{"compound": "zinc-blende GaN", "observed": "GaN (P63mc): volume = 11.52 Å³/atom (diffraction)", "method": "DFT-LDA", "V/N [A^3/atom]": 11.2}
{"compound": "ordered Hf0.5Zr0.5", "space_group": "P-6m2", "system": "ε_biax = +3% in the (0001) plane", "method": "DFT (PBEsol)", "lowest Γ-point phonon frequency excluding acoustic modes (imaginary reported as negative) [cm⁻¹]": 87.25}
{"compound": "TaWCo6", "space_group": "P-6m2", "system": "+1.5% biaxial strain in the (11-20) plane", "method": "DFT (PBEsol)", "calculated band gap E_g [eV]": 0.00}
{"compound": "B2NP", "space_group": "P-6m2", "system": "external pressure of 3 GPa", "method": "rev-vdW-DF2", "V/N [A^3/atom]": 12.1}
{"compound": "NbMoGe2Si2", "space_group": "Pm", "system": "ε_biax = +0.75% in the (001) plane", "method": "r2SCAN meta-GGA", "calculated band gap E_g [eV]": 0.00}
{"compound": "Mg3CdZn4O8", "space_group": "Pm", "system": "+4.5% shear strain between [001] and [010]", "method": "r2SCAN+D3(BJ)", "average electron effective mass [m0]": 0.25}
{"compound": "AuCrSe2", "space_group": "P-3m1", "method": "r2SCAN+rVV10", "density of states within about 0.2 eV of the Fermi energy [states/eV per atom]": 0.220, "mean carrier speed at the Fermi energy [10⁵ m/s]": 4.123, "spin polarization around the Fermi energy [%]": 39.68, "maximum site-projected spin moment [Bohr magnetons]": 3.369}
{"compound": "ordered In0.25Ga0.25Al0.5Sb", "space_group": "Cm", "system": "-1% axial strain in the [001] direction", "method": "TPSS", "calculated min. direct gap [eV]": 0.597}
{"compound": "calcite-type CrBO3", "system": "moments aligned ferromagnetically", "method": "DFT (PBEsol)", "magnetic moment [μB per atom]": 0.60}
{"compound": "As8Te9", "space_group": "R-3m", "system": "ε_biax = -1.5% in the (0001) plane", "method": "PBE+D3(BJ)", "density of states within about 0.4 eV of the Fermi energy [states/eV per atom]": 0.190, "strain energy [meV atom⁻¹]": 3.559, "avg. in-plane stress (+ = tension) [GPa]": -1.416}
{"compound": "Na6STeCl2", "space_group": "C2", "system": "on the lattice of Ag6STeCl2", "method": "DFT (PBE)", "average distance from each atom to its closest neighbor [Å]": 2.638, "mean radius of the first coordination shell around the sodium site [Å]": 2.960}
{"compound": "GaAl3As4", "space_group": "Amm2", "system": "+2.4% biaxial strain in the (100) plane", "method": "DFT (PBEsol)", "remark": "without LO-TO splitting", "maximum zone-center phonon frequency (no LO-TO splitting) [cm⁻¹]": 365}
{"compound": "KLi2BN2", "space_group": "I4/mmm", "system": "+1% biaxial strain in the (110) plane", "method": "HSE06@PBE", "calculated min. direct gap [eV]": 5.241}
{"compound": "InCrO3", "space_group": "Pna21", "method": "MACE-MPA-0 (machine-learned potential)", "Voigt–Reuss–Hill shear modulus [GPa]": 78.49, "polycrystalline Young's modulus (Hill) [GPa]": 205.2, "ν_VRH": 0.307, "polycrystalline longitudinal elastic wave velocity v_l [km/s]": 6.626, "polycrystalline transverse sound velocity [km/s]": 3.497, "θ_D from the mean sound velocity [K]": 521.6}
{"compound": "Hf2CGe", "space_group": "Imm2", "method": "r2SCAN meta-GGA", "ΔH_f [eV per atom]": -0.20}
{"compound": "HfS2", "system": "atomically thin sheet, uniaxial strain ε_yy = +0.75%, y in-plane and ⊥ shortest lattice vector", "method": "DFT (PBEsol)", "lowest Γ-point phonon frequency excluding acoustic modes (imaginary reported as negative) [cm⁻¹]": 154.5}
{"compound": "Mg2HgSeTe2", "space_group": "I-4m2", "system": "+1.2% biaxial strain in the (001) plane", "method": "DFT (PBE)", "lowest Γ-point phonon frequency excluding acoustic modes (imaginary reported as negative) [cm⁻¹]": 28.45}
{"compound": "Ba2TiTaO6", "space_group": "P4/mmm", "system": "ε_biax = -1% in the (110) plane", "method": "DFT (PBEsol)", "V/N [A^3/atom]": 13.0}
{"compound": "ordered Sn0.5Si0.5O2", "space_group": "C2", "system": "+2% axial strain in the [001] direction", "method": "MACE-MPA-0 (machine-learned potential)", "V/N [A^3/atom]": 19.0}
{"compound": "HfZrSnS6", "space_group": "P3m1", "system": "ε_biax = -1% in the (0001) plane", "method": "rev-vdW-DF2", "calculated min. direct gap [eV]": 1.435}
{"compound": "TiWCo4", "space_group": "F-43m", "system": "-2% axial strain in the [110] direction", "method": "MACE-MPA-0 (machine-learned potential)", "strain energy [meV atom⁻¹]": 3.489, "uniaxial tensile stress (negative in compression) [GPa]": -4.580}
{"compound": "FeCuZn4", "space_group": "P6/mmm", "method": "PW91", "density of states within about 0.2 eV of the Fermi energy [states/eV per atom]": 0.534, "spin polarization around the Fermi energy [%]": -58.75, "maximum site-projected spin moment [Bohr magnetons]": 2.402}
{"compound": "Al5InN6", "space_group": "P31m", "system": "ε_biax = -1.5% in the (0001) plane", "method": "DFT (PBE)", "V/N [A^3/atom]": 11.2}
{"compound": "Zr2SbSi3", "space_group": "C2/m", "method": "DFT (PBE)", "V/N [A^3/atom]": 18.6}